Calculated properties

In experiments on MgCO3 (R-3c), a = 4.633, c = 15.013 Å (magnesite, single crystal, natural crystal). With r2SCAN meta-GGA, we obtain for magnesite (MgCO3) a unit-cell edge length a of 4.636 angstrom and a unit-cell parameter c of 14.949 angstrom. Measurements on CsErZnTe3 (Cmcm) find a = 4.36, b = 16.706, c = 11.534 Å (153 K, diffraction, on the paper's own axes). With BLYP, we obtain for CsErZnTe3 in Cmcm a unit-cell edge length a of 4.541 angstrom, a lattice parameter b of 17.811 angstrom and a unit-cell parameter c of 11.989 angstrom. Experiment gives MnSe2 (Pa-3) a = 6.43 Å (cubic). With revPBE, we obtain for pyrite-type MnSe2 in Pa-3 a unit-cell edge length a of 6.437 angstrom. In experiments on YPO4 (I41/amd), a = 6.885, c = 5.982 Å. With BEEF-vdW, we obtain for tetragonal YPO4 a unit-cell edge length a of 6.985 angstrom and a unit-cell parameter c of 6.071 angstrom. In experiments on KO2 (I4/mmm), a = 4.04, c = 6.704 Å (C11a type, tetragonal). Calculations on tetragonal KO2 with revPBE yield a unit-cell edge length a of 4.088 angstrom and a unit-cell parameter c of 6.989 angstrom. In the lab, TiNiSn (F-43m) shows a = 5.939 Å (powder XRD). Calculations on half-Heusler TiNiSn in F-43m with AM05 yield a unit-cell edge length a of 5.863 angstrom. Experiment gives Fe (Im-3m) a = 2.86 Å. Calculations on ferrite (Fe) with optB88-vdW yield a unit-cell edge length a of 2.823 angstrom. In experiments on YPtSb (F-43m), a = 6.532 Å (powder). Calculations on half-Heusler YPtSb with HSE06 hybrid DFT yield a unit-cell edge length a of 6.558 angstrom. When Co2TiGa (Fm-3m) is measured, a = 5.848 Å (diffraction). With revPBE+D3, we obtain for Heusler Co2TiGa a unit-cell edge length a of 5.737 angstrom. Experimentally, CuSO4·5H2O (P-1) has a = 5.968, b = 6.096, c = 10.637 Å (single crystal, 100 K, single-crystal X-ray diffraction, on the paper's own axes). With SCAN, we obtain for chalcanthite (CuSO4·5H2O) a unit-cell edge length a of 5.940 angstrom, a lattice parameter b of 6.009 angstrom, a unit-cell parameter c of 10.625 angstrom, an α of 77.27 °, a β of 82.36 ° and a lattice angle γ of 72.75 °. When SiI4 (Pa-3) is measured, a = 12.01 Å (cubic). Calculations on SiI4 in Pa-3 with SCAN yield a unit-cell edge length a of 12.174 angstrom. Experimentally, GdN (Fm-3m) has a = 4.99 Å (NaCl type). With optB86b-vdW, we obtain for GdN in Fm-3m a unit-cell edge length a of 4.957 angstrom. Experiment gives Ti3SiC2 (P63/mmc) a = 3.07, c = 17.67 Å. Calculations on α-Ti3SiC2 with rev-vdW-DF2 yield a unit-cell edge length a of 3.063 angstrom and a unit-cell parameter c of 17.643 angstrom. Experiment gives PbVO3Cl (Pnma) a = 10.03, b = 5.273, c = 7.173 Å (295 K, powder X-ray diffraction, on the paper's own axes). With r²SCAN+rVV10, we obtain for PbVO3Cl in Pnma a unit-cell edge length a of 10.026 angstrom, a lattice parameter b of 5.247 angstrom and a unit-cell parameter c of 7.093 angstrom. In the lab, Ti2InC (P63/mmc) shows a = 3.13, c = 14.06 Å (MAX phase). Calculations on Ti2InC in P63/mmc with r2SCAN meta-GGA yield a unit-cell edge length a of 3.132 angstrom and a unit-cell parameter c of 14.138 angstrom. In the lab, ErPdSb (F-43m) shows a = 6.472 Å (single crystal, single-crystal X-ray diffraction). With r2SCAN meta-GGA, we obtain for ErPdSb in F-43m a unit-cell edge length a of 6.520 angstrom.